DFT results

Q: What does MACE-MPA-0 (machine-learned potential) give for Co3O4 in Fd-3m?
A: The volume is 10.2 Å³ per atom.
As measured, it has a volume of 9.43 Å³/atom (301 K, diffraction).

Task: estimate the SevenNet-0 (machine-learned potential) result for BaPd2Ge2 in I4/mmm (at a pressure of 8 GPa).
Answer: volume 19.8 Å³ per atom

Task: estimate the SevenNet-0 (machine-learned potential) result for Ba3V2O7 in I4/mmm.
Answer: volume 14.7 Å³ per atom

Task: estimate the DFT (PBE) result for NiFe in Pm-3m.
Answer: volume 11.7 Å³ per atom
Measurements on NiFe (P4/mmm) find a volume of 11.49 Å³/atom (diffraction).

Q: What does DFT-LDA give for Ni2STe in R3m ((0001) biaxial strain, ε = -2.4%)?
A: The volume is 16.0 Å³ per atom.

Task: estimate the SevenNet-0 (machine-learned potential) result for B4 magnesia.
Answer: volume 12.2 Å³ per atom
As measured, MgO (Fm-3m) has a volume of 9.34 Å³/atom (diffraction).

Task: estimate the DFT (PBEsol) result for Ga3AsSb2 in Imm2 (+0.5% uniaxial strain along [010]).
Answer: volume 26.7 Å³ per atom

Q: What does DFT (PBE) give for ScGeSbTe4 in Cmme ((001) biaxial strain, ε = +0.8%)?
A: The volume is 31.0 Å³ per atom.

Q: What does MACE-MPA-0 (machine-learned potential) give for sodium metasilicate in Cmc2_1?
A: The volume is 13.4 Å³ per atom.
Experimentally, Na2SiO3 (Cmc21) has a volume of 12.58 Å³/atom (diffraction).

Task: estimate the EAM (force field) result for MgAl in R-3m (uniaxially strained by +1.5% along [1-100]).
Answer: volume 19.3 Å³ per atom

Q: What does MACE-MPA-0 (machine-learned potential) give for MoRuN2 in P-3m1 (remark: doubtful: the cells may differ in a second way, such as a distortion that only some of them made, so their differences needn't come from the stated change)?
A: The volume is 9.7 Å³ per atom.

Task: estimate the DFT (PBEsol) result for Cu5AuSn2 in Amm2 ((010) biaxial strain, ε = -0.5%).
Answer: volume 14.7 Å³ per atom

Task: estimate the DFT (PBE) result for t-selenium.
Answer: volume 29.5 Å³ per atom
Experiment gives Se (P3121) a volume of 27.26 Å³/atom (diffraction).

Q: What does r²SCAN+rVV10 give for AlBP2 in P-4m2?
A: The volume is 15.8 Å³ per atom.

Task: estimate the Stillinger-Weber (force field) result for HgZnS2 in P3m1 (+1% biaxial strain in the (11-20) plane).
Answer: volume 22.5 Å³ per atom

Q: What does MACE-MPA-0 (machine-learned potential) give for SnGe3Si2Sb8 in Pm?
A: The volume is 31.2 Å³ per atom.

Q: What does PET-OMAD-S (machine-learned potential) give for Zn4SiGe3N8 in P1 (uniaxially strained by +1.2% along [010])?
A: The volume is 11.7 Å³ per atom.

Task: estimate the PBE+D3(BJ) result for WSTe in P-3m1.
Answer: volume 20.6 Å³ per atom

Q: What does DFT (PBEsol) give for Ge2SSe in R-3m?
A: The volume is 20.2 Å³ per atom.

Task: estimate the DFT (PBEsol) result for Ba2SrTi3O9 in Cmmm.
Answer: volume 12.3 Å³ per atom

Task: estimate the DFT (PBEsol) result for Ni3Al4 in C2/m.
Answer: volume 14.0 Å³ per atom

Q: What does MS2 give for SnSi3 in P-4m2?
A: The volume is 23.3 Å³ per atom.

Q: What does r2SCAN meta-GGA give for Ta3Si5 in P4/mmm (at a pressure of 5 GPa)?
A: The volume is 14.5 Å³ per atom.

Q: What does DFT (PBE) give for TaNbO5 in I4mm?
A: The volume is 19.0 Å³ per atom.